{"formula": "Ga3In4Sb3As4", "sg": "R3m", "xc": "MS1", "remark": "doubtful: it includes the strain energy of another functional's geometry", "energy of formation [eV/atom]": -0.17}
{"formula": "Sn3FeMn2", "sg": "Cmmm", "xc": "SevenNet-0 (machine-learned potential)", "remark": "without LO-TO splitting", "top optical phonon [cm-1]": 226}
{"formula": "InAu3", "sg": "Pmmn", "case": "external pressure of 9 GPa", "xc": "DFT-r2SCAN", "calculated band gap [eV]": 0.00}
{"formula": "ordered Sc0.5Ga0.5N", "sg": "Pmc2_1", "xc": "PET-MAD-S 1.6 (machine-learned potential)", "volume [Å³/atom]": 12.8}
{"formula": "Ga2AuPdCa", "sg": "I-4m2", "xc": "PET-OMat-S (machine-learned potential)", "elastic constant C44 [GPa]": 15.90, "Poisson's ratio (Hill average)": 0.431, "longitudinal speed of sound in a polycrystal [km/s]": 3.127, "transverse speed of sound in a polycrystal [km/s]": 1.092, "elastic Debye temperature [K]": 135.4}
{"formula": "MoW2TaSi8", "sg": "Pmmm", "xc": "PET-OMat-S (machine-learned potential)", "remark": "without LO-TO splitting", "top optical phonon [cm-1]": 432}
{"formula": "Na2RbH3", "sg": "Immm", "xc": "RS-DDH+SOC", "calculated smallest direct gap [eV]": 5.569}
{"formula": "MgZn2O3", "sg": "I-4m2", "case": "+1% biaxial strain in the (001) plane", "xc": "DFT (LDA)", "energy relative to the unstrained cell [meV/atom]": 0.567, "mean in-plane stress, positive in tension [GPa]": 0.806}
{"formula": "GaAu", "sg": "I4_1/amd", "xc": "WC", "volume [Å³/atom]": 17.2, "experimental value": "GaAu (Pnma): volume 17.14 Å³/atom (diffraction)"}
{"formula": "HSbS2", "sg": "C2/m", "case": "(010) plane strained biaxially by +0.8%", "xc": "BEEF-vdW", "lowest optical phonon at the zone centre (negative if imaginary) [cm⁻¹]": -46.39}
{"formula": "Ca3PI3", "sg": "Pm", "case": "using the Cd3PI3 cell parameters", "xc": "DFT-PBEsol", "lowest optical phonon at the zone centre (negative if imaginary) [cm⁻¹]": 32.65}
{"formula": "MgNi2IrB", "sg": "P4/mmm", "xc": "DFT-HSE06", "volume [Å³/atom]": 12.0}
{"formula": "ZnCaSrN2", "sg": "I4mm", "xc": "DFT-PBEsol", "shear modulus (Hill average) [GPa]": 40.78, "Young's modulus (Hill average) [GPa]": 104.3, "elastic constant C11 [GPa]": 137.3, "elastic constant C12 [GPa]": 34.64, "elastic constant C13 [GPa]": 43.72}
{"formula": "Ag4Mg2Si2Se5S3", "sg": "P1", "xc": "DFT-PBEsol", "bulk modulus [GPa]": 55}
{"formula": "AuCaSb", "sg": "P6_3mc", "case": "under uniaxial strain of -1.2% in the [1-100] direction", "xc": "GAM", "remark": "doubtful: this method may have relaxed the cell to another structure than the given one", "volume [Å³/atom]": 27.2, "experimental value": "unstrained AuCaSb (P63/mmc): volume 23.85 Å³/atom (diffraction)"}
{"formula": "BFCl2", "sg": "Cmcm", "case": "at 1.5 GPa", "xc": "r2SCAN+D3(BJ)", "lowest optical phonon at the zone centre (negative if imaginary) [cm⁻¹]": 46.68}